With r2SCAN+U, we obtain for the (111) surface of CaLaMnNbO6 (space group Pc) a surface formation energy of 1.19 J/m2.
When Ga3AlN4 (alloy, P63mc) is measured, the band gap is 3.95 eV (film, 106 nm, 300 K, spectroscopic ellipsometry). Calculations on Ga3AlN4 (space group Pm) with G0W0 with spin-orbit coupling yield a calculated band-gap energy of 4.11 eV.
With r2SCAN meta-GGA, we obtain for YTaB₄ (space group P6/mmm, hexagonal) (ISPIN = 1) a density of 8.39 g cm⁻³, a cohesive energy of 6.93 eV atom⁻¹ and an electronic DOS g(EF) of 0.148 per eV per atom.
With Boltzmann equation in r2SCAN+rVV10, with Cd's mass set to 24, we obtain for CdIn₄P₄S (space group R3m, rhombohedral) (temperature: 300, grain: 20, mass of: Cd, mass: 24.0) an orientation-averaged phonon thermal conductivity at 300 K from the Boltzmann transport equation using r²SCAN and a modified mass for one element of 23.17 W m⁻¹ K⁻¹, a r2SCAN Boltzmann-transport lattice thermal conductivity κl along the best-conducting direction at 300 K after mass substitution on one element of 27.33 W m⁻¹ K⁻¹, a lowest directional κL at 300 K (r2SCAN, phonon BTE, mass of one element altered) of 14.84 W m⁻¹ K⁻¹, a κL,max/κL,min at 300 K (r²SCAN, BTE, mass of one element modified) of 1.84, a direction-averaged κL at 300 K without isotope scattering (r2SCAN phonon BTE, modified atomic mass for one element) of 23.28 W m⁻¹ K⁻¹ and a mean relative phonon linewidth at 300 K (BTE, r2SCAN, one element's mass changed) of 0.74 %.
Experimentally, BaCu (P63/mmc) has a work function of 2.5 eV. With r2SCAN+rVV10, we obtain for BaCu (010) (space group Cmcm, orthorhombic) a workfunction of 2.53 eV.
Calculations on V₃N₂ (space group R3̄c, rhombohedral) with PBEsol, harmonic yield a lowest Γ-point optical phonon frequency (PBEsol, negative if imaginary) of 221 1/cm, a highest zone-centre vibrational frequency in PBEsol neglecting LO–TO splitting of 663 1/cm, a lowest phonon frequency at cell-doubling q-points (PBEsol, negative if imaginary) of 156 1/cm, a most negative imaginary-mode wavenumber calculated with the PBEsol functional (0 if none) of 0 1/cm, a PBEsol highest phonon frequency ω_max of 671 1/cm and an average phonon frequency (PBEsol) of 403 1/cm.
Calculations on Mg₃Ti₂O₇ (space group Cmc2₁, orthorhombic) with r2SCAN meta-GGA yield a density of 3.85 g cm⁻³, a ΔE vs. competing phases of 72 meV/atom and a cohesive energy of 5.99 eV atom⁻¹.
Calculations on CaBe₂N₂ (space group I4/mcm, tetragonal) with MPB, on r2SCAN with the gap of HSE06 yield a smallest centre-to-centre separation of a waveguide pair at λ = 1310 nm of 1847 nm.
Experimentally, CsInTe2 (I4/mcm) has a band gap of 2.16 eV. Calculations on CsInTe₂ (space group I4/mcm, tetragonal) with r2SCAN meta-GGA yield a calculated band-gap energy of 1.58 eV.
With r2SCAN meta-GGA, we obtain for HfIn (101) (space group P4/mmm, tetragonal) a surface formation energy of 1.33 J/m2.
Calculations on BaAg₂SnS₄ (space group I222, orthorhombic) with r2SCANh yield a static εr of 11.6.
Experiment gives GeS2 (amorphous, glass) an optical gap of 3.2 eV (approximate). Calculations on germanium disulfide (space group P6₃mc, hexagonal) with an optimally tuned hybrid with spin-orbit coupling yield a calculated band-gap energy of 1.26 eV.
With r2SCAN meta-GGA, we obtain for Ti₈Al (space group I4/mmm, tetragonal) an average volume per atom of 17.1 Å³ per atom.
Calculations on In3AlSb4 (space group I-42m) with r2SCAN+rVV10 yield a density of 5.38 g cm⁻³, a ΔE vs. competing phases of 1 meV/atom and a cohesive energy of 3.07 eV atom⁻¹.
Calculations on Bi₄O₇ (space group P1̄, triclinic) with AMSET (on r2SCAN's bands) yield an electron drift mobility in the photodiode of 9.5 cm²/Vs and a hole mobility in the photodiode of 2.1 cm²/Vs.
Calculations on Th₃Pd₂Al₇ (space group R3̄m, rhombohedral) with Ziman's formula (on r2SCAN's electron-phonon coupling, with PBEsol's spin-orbit correction) yield a phonon-limited (1/ρ)(dρ/dT) at T = 300 K of 0.366 % per K.